Calculated properties

Formula; Space group; System; Theory; Remark; Result; measured
Th2Zn17-type Co₁₇Gd₂; -; -; r2SCAN meta-GGA; -; energy of formation -0.06 eV/atom; -
MoMn2Ga2; I4/mmm; -; r2SCAN meta-GGA; -; "largest atomic moment 3.54 μB; magnetisation 0.00 T; size of the spin polarisation at Fermi level 0.0 %; lead of parallel spins over the best other order -38 meV per magnetic atom"; -
Pd₄Ca₂GeAs; Pmn2₁, orthorhombic; -; PBEsol, Reuss's bound at 300 K; -; Reuss bulk modulus at 300 K by PBEsol 98 GPa; -
ThBaO₃; R3c, rhombohedral; -; r2SCAN meta-GGA; -; volume 18.4 Å³/atom; ThBaO3 (Pm-3m): volume = 17.98 Å³/atom (diffraction)
Be₂Li₃B₄; C2/m, monoclinic; -; DFT (PBE); -; "density 1.55 g/cm³; energy above competing phases 51 meV/atom; cohesive energy 4.25 eV/atom; states at Fermi level 0.14 per eV per atom"; -
IrBaF₆; R3̄m, rhombohedral; -; DFT (PBE); -; net moment 0.12 μB/atom; -
Cu₆NaO₈; Fm3̄m, cubic; -; r2SCAN meta-GGA; -; calculated band gap 0.00 eV; -
Pt₅RhY₂; P4/mmm, tetragonal; -; DFT (PBE); -; net moment 0.00 μB/atom; -
MgTlCl₃; C2/c, monoclinic; without spin polarization; r²SCAN+rVV10; -; volume 24.9 Å³/atom; -
Sc₂CF₂; R3̄m, rhombohedral; -; r²SCAN+rVV10; -; "density 3.58 g/cm³; energy above competing phases 21 meV/atom; cohesive energy 6.29 eV/atom"; -
Hf5CoIn3; I4mm; -; r2SCAN meta-GGA; -; volume 20.4 Å³/atom; -
HgLiCsS₂; Cmme, orthorhombic; -; r²SCAN+rVV10; -; volume 25.4 Å³/atom; -
LaMg2RuO6; C2/m; -; r²SCAN+rVV10; -; net moment 0.00 μB/atom; -
Sn₅AlZn₂; P1̄, triclinic; -; r2SCAN meta-GGA; -; net moment 0.00 μB/atom; -
MnNa₂F₄; P4₁22, tetragonal; -; r2SCAN meta-GGA; -; "density 2.98 g/cm³; energy above competing phases 23 meV/atom; cohesive energy 4.19 eV/atom"; -
Ba2PdMoO6; Fm-3m; -; DFT (PBE); -; calculated band gap 0.66 eV; -
AlScSi; Cmmm, orthorhombic; -; r2SCAN meta-GGA; -; "density 3.28 g/cm³; energy above competing phases 173 meV/atom; cohesive energy 4.54 eV/atom; states at Fermi level 0.53 per eV per atom"; -
MnCu3Ge2; P4mm; -; r²SCAN+rVV10; -; calculated band gap 0.00 eV; -
BPS₄; I222, orthorhombic; -; r²SCANh; -; net moment 0.00 μB/atom; -
CrZrB₄; Cmmm, orthorhombic; -; DFT (PBE); -; "shear modulus 215 GPa; Young's modulus 503 GPa"; -
W₂EuNaO₆; Fm3̄m, cubic; -; r2SCAN meta-GGA; -; bulk modulus 225 GPa; -
Ti₂ThSi₂C; P4/mmm, tetragonal; temperature: 1600; PET-MAD, by classical dynamics at 300 K; -; linear thermal expansion at 300 K in dynamics under a universal potential 10.0 10⁻⁶/K; -
BiLaOSe₂; P4/nmm, tetragonal; -; r²SCAN+rVV10; -; net moment 0.00 μB/atom; -
ZnMnSb; P2₁/m, monoclinic; -; r2SCAN meta-GGA; -; calculated band gap 0.00 eV; -
ZrI2Cl; Pmmn; -; HSE06 hybrid DFT; -; calculated least direct gap 1.10 eV; -
matlockite-type BaClF; -; -; diffusion Monte Carlo on cohesion (with LDA's fixed nodes, against r²SCAN); -; correction by diffusion Monte Carlo to the cohesive energy 0.02 eV per atom; -
Mg₉Tb; R3̄m, rhombohedral; -; DFT (PBE); 4f moments left out; net moment 0.00 μB/atom; -
NbLa₃Sb₅; P6̄2m, hexagonal; -; r2SCAN meta-GGA; -; net moment 0.00 μB/atom; -
MnTl₂O₄; C2/m, monoclinic; double counting: following, kelvin: 600; PBEsol+DMFT at 600 K, paramagnetic; -; "gap of the paramagnet by DMFT 0.0 eV; mass enhancement by DMFT 2.2; electronic heat capacity coefficient γ by DMFT, per formula unit 38.1 mJ/(mol K²); paramagnet's largest lasting local moment along one axis by DMFT 1.0 μB; largest instantaneous local moment along one axis by DMFT 1.96 μB"; -
Ti3Cr3Si2B; P-62m; -; r2SCAN meta-GGA; -; "shear modulus 138 GPa; Young's modulus 327 GPa"; -
BaICl; Pnma; -; r²SCAN+rVV10; -; calculated band gap 4.06 eV; -
GaWB; Cmcm, orthorhombic; -; r2SCAN meta-GGA; -; "density 12.62 g/cm³; energy above competing phases 113 meV/atom; cohesive energy 5.81 eV/atom; states at Fermi level 0.19 per eV per atom"; -